Simulation summary

Formula & Space group & lab value & Theory & V/N [Å³ per atom] \\
\hline
Zr-V-Ir compound Zr2V3Ir & P63/mmc & - & DFT (r2SCAN) & 16.5 \\
lithium tantalum tungsten boride LiTa2WB6 & Amm2 & - & DFT (PBE) & 9.6 \\
Li-Sr-Bi compound LiSrBi & P63/mmc & - & DFT (PBE) & 29.9 \\
lithium cadmium germanide Li2CdGe & Pmmn & - & DFT (r2SCAN) & 16.7 \\
lanthanum copper germanide LaCuGe & P63/mmc & - & DFT (PBE) & 22.2 \\
ThFe2CAs & Cmcm & - & DFT (r2SCAN) & 15.3 \\
Ce-Ru-Ag compound CeRu2Ag & P4/mmm & - & DFT (PBE) & 17.9 \\
thallium indium sulfide TlInS2 & I4/mcm & TlInS2 (P63/mmc): volume = 23.43 Å³/atom (diffraction) & r2SCAN+rVV10 & 25.2 \\
calcium copper iridium oxide Ca2CuIrO6 & P-1 & - & DFT (r2SCAN) & 11.7 \\
BiCdO2Cl & P21/m & volume = 18.65 Å³/atom (293 K, diffraction) & r2SCAN+D4 & 18.7 \\
cesium nickel selenide CsNi2Se2 & I4/mmm & - & r2SCAN+rVV10 & 22.1 \\
protactinium vanadium oxide Pa2VO6 & C2/m & - & DFT (r2SCAN) & 12.4 \\
Cs2InSbBr6 & Fm-3m & - & HSEsol & 38.8 \\
Sr2NiAl2O7 & P-421m & - & DFT (r2SCAN) & 14.1 \\
Fr2KYCl6 & Fm-3m & - & hybrid DFT (HSE06) & 36.3 \\
LiYMg2 & Fm-3m & - & DFT (r2SCAN) & 24.5 \\